Simulation summary

Formula	Symmetry	System	Functional	Result	expt.
Rb₃AgMg₄(PO₄)₄·4H₂O	P1	-	DFT-r2SCAN	bulk modulus 49 GPa	-
YOF (yttrium oxyfluoride)	Pnma	-	DFT-HSE06	calculated least direct gap 7.12 eV; calculated band gap with spin-orbit coupling 7.06 eV	YOF (R-3m): band gap = 7.2 eV (powder)
MoP₂ (molybdenum diphosphide)	Pnma	-	DFT-r2SCAN	bulk modulus 103 GPa	MoP2 (Cmc21): bulk modulus = 238 GPa (equation-of-state fit to compression data)
α-manganese bismuth	-	-	r2SCAN+rVV10	volume 23.8 Å³ per atom	volume = 24.50 Å³/atom (diffraction)
TiPd₃(101̄3) slab	P6₃/mmc	-	DFT-r2SCAN	surface energy 1.86 J/m²	-
2H-tantalum(IV) sulfide	-	-	DFT-HSE06	calculated band gap 0.45 eV	-
CdInAlGeP4	Pc	-	DFT-HSE06	calculated band gap 2.10 eV	-
La₁₂ZrPd₁₂Sn₁₁	Amm2	-	DFT-r2SCAN	bulk modulus 85 GPa	-
ZnAl2O4 spinel	Fd-3m	-	r2SCAN+rVV10	net magnetic moment 0.00 μB per atom	-
AgInTe₂ (silver indium telluride)	P4̄m2	-	r2SCAN+rVV10	calculated band gap 0.24 eV	AgInTe2 (I-42d): band gap = 0.96 eV
Na₃Ga₃SiSe₈	P4/nbm	-	r2SCAN+rVV10	formation energy -0.92 eV per atom	-
Ba₃AlO₃NH₂	Fmm2	-	r2SCAN+rVV10	net magnetic moment 0.00 μB per atom	-
Ir₈Zn₄GaSi₃	Pm3̄m	-	DFT-r2SCAN	density 15.36 g/cm³; energy above competing phases 49 meV/atom; cohesive energy 5.44 eV/atom; states at Fermi level 0.17 per eV per atom	-
C₇N₂S₂F₅	C2/c	-	r2SCAN+rVV10	lattice energy 116.9 kJ/mol	-
Pr₇O₈Te₂	P4̄m2	-	r2SCAN+D4	exfoliation energy 86.5 meV/Å²; exfoliation energy without the dispersion term 79.3 meV/Å²	-
ThSi	Pnma	-	DFT-r2SCAN	volume 24.4 Å³ per atom	volume = 24.08 Å³/atom (diffraction)
Mg₄CoIr₆P₆	Im3̄m	-	DFT-r2SCAN	bulk modulus 147 GPa	-
La₂ZnO₂	I4/mmm	-	DFT-r2SCAN	volume 21.9 Å³ per atom	-
LiGaSe₂ (LGSe)	P4₁2₁2	-	r2SCAN+rVV10, without spin-orbit coupling, averaged at 300 K, over all directions	mean hole mass 0.93 mₑ	-
Zr₂PbN(101̄2) slab	P6₃/mmc	-	DFT-r2SCAN	surface energy 1.28 J/m²	-
HfTaMoO₆	P4₂nm	-	r2SCAN+U+rVV10	shear modulus 91 GPa; Young's modulus 241 GPa	-
TlPa₃O₈	P3̄m1	-	DFT-HSE06	calculated least direct gap 3.56 eV	-
Ag₂CuPS₄	P4̄2m	-	DFT-HSE06	net magnetic moment 0.00 μB per atom	-
infinite-layer BaFeO₂	-	-	r2SCAN+U	net magnetic moment 0.00 μB per atom	-
Ni₅Ir₂Al₅Si₃	Pmm2	-	DFT-r2SCAN	shear modulus 88 GPa; Young's modulus 229 GPa	-
Y₃Zn₄Si₄	Immm	-	DFT-r2SCAN	density 5.28 g/cm³; energy above competing phases 7 meV/atom; cohesive energy 3.96 eV/atom; states at Fermi level 0.26 per eV per atom	-
Ruddlesden-Popper SrLa₂Al₂O₇	-	-	DFT-r2SCAN	volume 12.1 Å³ per atom	-
Ge₃Se₅F₂	P2₁	-	optB86b-vdW	volume 24.8 Å³ per atom	-
KLi₃TiO₄	I4₁/a	-	r2SCAN+rVV10	formation energy -2.56 eV per atom	-
MgHf₂ZrC₂N₂	I4/mmm	dilute Cu solute	DFT-r2SCAN	heat of solution of Cu 2.87 eV; heat of solution of Cu at saturation 3.09 eV; change of volume by one atom of Cu 11.3 Å³; excess of the heat at saturation over that from the element 0.22 eV	-
NaRhIrP	Cmcm	-	DFT-PBEsol	volume 16.6 Å³ per atom	-
LiAlTe₂ (lithium aluminum telluride)	Pna2₁	-	HSE06+D3	calculated band gap 3.05 eV	-